{"compound": "scandium aluminate", "space_group": "R3", "method": "PBEsol", "unit-cell parameter a [angstrom]": 5.053, "lattice parameter c [angstrom]": 27.13, "D_calc [g/cm³]": 3.984, "average nearest-neighbor distance [angstrom]": 1.933, "shortest Sc–X distance (X in the first shell) [angstrom]": 1.992, "maximum first-shell Sc–neighbour separation r_max [angstrom]": 2.206, "measured": "ScAlO3 (perovskite, Pnma): density = 4.28 g/cm³"}
{"compound": "ordered SnZr0.5Ti0.5O3", "space_group": "Pmm2", "system": "+3% [001] uniaxial strain", "method": "optB88-vdW", "remark": "doubtful", "me* [m_0]": 1.44}
{"compound": "IrMoO5", "space_group": "Amm2", "system": "-1.2% biaxial strain in the (001) plane", "method": "MACE-MPA-0 (machine-learned potential)", "average volume per atom [A^3/atom]": 13}
{"compound": "wurtzite magnesium telluride", "space_group": "P6_3mc", "system": "-1% (0001) biaxial strain", "method": "PBE", "static k value": 8, "measured": "unstrained MgTe (β, wurtzite, P63mc): static permittivity = 6.1"}
{"compound": "IrMo4Pt3", "space_group": "Pmm2", "system": "(001) plane strained biaxially by -2.25%, remaining dimensions unchanged", "method": "LDA", "average nearest-neighbor distance [angstrom]": 2.647, "shortest Mo–X distance (X in the first shell) [angstrom]": 2.647, "maximum first-shell Mo–neighbour separation r_max [angstrom]": 2.791}
{"compound": "ordered NbMoGe0.5Si3.5", "space_group": "P4mm", "method": "PET-MAD-S 1.6 (machine-learned potential)", "B0 [GPa]": 169}
{"compound": "ErPt2Si2", "space_group": "I4/mmm", "method": "PBEsol", "near-Fermi-level density of states (DOS, window half-width ≈ 0.2 eV) [states/eV per atom]": 1.525, "spin polarisation near the Fermi level [%]": -57.39, "maximum spin magnetic moment on a single atom [Bohr magnetons]": 2.531, "measured": "ErPt2Si2 (CuBe2Ge2 type, P4/nmm): ordered moment = 8.25 μB (for Er, Mössbauer spectroscopy)"}
{"compound": "ordered Ga0.5Al0.5N", "space_group": "P3m1", "system": "(0001) plane strained biaxially by +2%, remaining dimensions unchanged", "method": "PBE", "static k value": 10}
{"compound": "HfPtS4", "space_group": "P2/m", "method": "GW (G₀W₀@PBE)", "calculated electronic band gap [eV]": 1.4}
{"compound": "MgO", "space_group": "Fm-3m", "method": "WC", "calculated minimum direct energy gap [eV]": 4.425, "measured": "band gap = 7.83 eV (rock salt)"}
{"compound": "SnGeSi2O8", "space_group": "P3", "system": "at 4 GPa", "method": "r2SCAN+D3(BJ)", "me* [m_0]": 0.56}
{"compound": "CoPt3Si8", "space_group": "Cmmm", "system": "+1.5% [001] uniaxial strain", "method": "MACE-MPA-0 (machine-learned potential)", "average volume per atom [A^3/atom]": 16}
{"compound": "MoReS4", "space_group": "P-6m2", "system": "external pressure of 6 GPa", "method": "PBE+D3(BJ)", "change in cell volume [%]": -7.652}
{"compound": "Ge2PdPt2Si2V", "space_group": "Pm", "method": "PBEsol", "average volume per atom [A^3/atom]": 15}
{"compound": "Ag2CoO4Si", "space_group": "Pc", "method": "PBE+U", "enthalpy of formation [eV per atom]": -1.6}
{"compound": "FeHf4P", "space_group": "P4/mcc", "method": "PBE", "maximum spin magnetic moment on a single atom [Bohr magnetons]": 0.000}